Calculated properties

Task: estimate the PET-OMat-S (machine-learned potential) result for aluminium diboride (space group P6/mmm) (+2% uniaxial strain along [1-100]).
Answer: cell volume per atom 8.7 A^3/atom

Q: What does PBEsol give for MgCd3Se4 (space group P21/m)?
A: The cell volume per atom is 21.9 A^3/atom.

Q: What does r2SCAN give for erbium aluminum silicide (ErAlSi2) (space group P-3m1)?
A: The cell volume per atom is 19.2 A^3/atom.

Q: What does r2SCAN give for Co5Al (space group P4/mmm)?
A: The cell volume per atom is 11.2 A^3/atom.

Q: What does rev-vdW-DF2 give for tantalum platinum telluride (TaPtTe5) (space group Cmcm)?
A: The cell volume per atom is 28.0 A^3/atom.

Task: estimate the PET-OMAD-S (machine-learned potential) result for AgCu2Al intermetallic (space group Pm) (+1.2% uniaxial strain along [010]).
Answer: cell volume per atom 13.7 A^3/atom

Task: estimate the rev-vdW-DF2 result for V5S4Se6 (space group P3m1).
Answer: cell volume per atom 18.4 A^3/atom

Task: estimate the r2SCAN+D3(BJ) result for thiourea (thiocarbamide) (space group Pnma) (at 4.5 GPa).
Answer: cell volume per atom 8.6 A^3/atom
As measured, CH4N2S (Pnma) at ambient pressure has a volume of 11.27 Å³/atom (diffraction).

Task: estimate the PBEsol result for Li3MgRh4Zn4 intermetallic (space group Cm).
Answer: cell volume per atom 13.2 A^3/atom

Q: What does r2SCAN give for HfSiC2 (space group P3m1)?
A: The cell volume per atom is 13.1 A^3/atom.

Q: What does r2SCAN+rVV10 give for rhodium palladium phosphide (RhPdP) (space group P4/nmm)?
A: The cell volume per atom is 14.3 A^3/atom.

Task: estimate the r2SCAN+D3(BJ) result for C14N2H6SeS (space group P1).
Answer: cell volume per atom 11.4 A^3/atom

Task: estimate the r2SCAN result for OsNi4 (space group Immm).
Answer: cell volume per atom 11.2 A^3/atom

Q: What does HSE12s give for yttrium hafnium nitride (Y5HfN6) (space group C2/m) (at 5 GPa)?
A: The cell volume per atom is 13.5 A^3/atom.

Q: What does r2SCAN give for WPd3Cu2 (space group P4/mmm) (+2% biaxial strain in the (001) plane)?
A: The cell volume per atom is 14.0 A^3/atom.

Q: What does PBEsol give for barium strontium tin oxide (BaSr2SnO) (space group P4/mmm)?
A: The cell volume per atom is 28.2 A^3/atom.

Q: What does HSE06+D3 give for C5H4N2O3Se2 (space group P-1) (at 1.5 GPa)?
A: The cell volume per atom is 11.0 A^3/atom.

Task: estimate the HSE06 result for potassium barium bismuth oxide (KBa2BiO5) (space group Immm) (-0.5% biaxial strain in the (010) plane).
Answer: cell volume per atom 18.6 A^3/atom

Task: estimate the PBEsol result for Nb5MoCu4 intermetallic (space group P4/mmm).
Answer: cell volume per atom 14.9 A^3/atom

Task: estimate the r2SCAN result for ScMnTiSi2 (space group C2/m).
Answer: cell volume per atom 15.3 A^3/atom

Q: What does PET-OMat-S (machine-learned potential) give for SrCsCO3F (space group P-6m2) (-2% biaxial strain in the (11-20) plane)?
A: The cell volume per atom is 17.8 A^3/atom.

Task: estimate the PBEsol result for SnTiCa2PN3 (space group Pm).
Answer: cell volume per atom 14.6 A^3/atom

Task: estimate the rev-vdW-DF2 result for copper molybdenum iodide (Cu2MoI6) (space group R-3).
Answer: cell volume per atom 31.8 A^3/atom

Task: estimate the SevenNet-0 (machine-learned potential) result for La2AuAgSi2 (space group P-6m2).
Answer: cell volume per atom 23.8 A^3/atom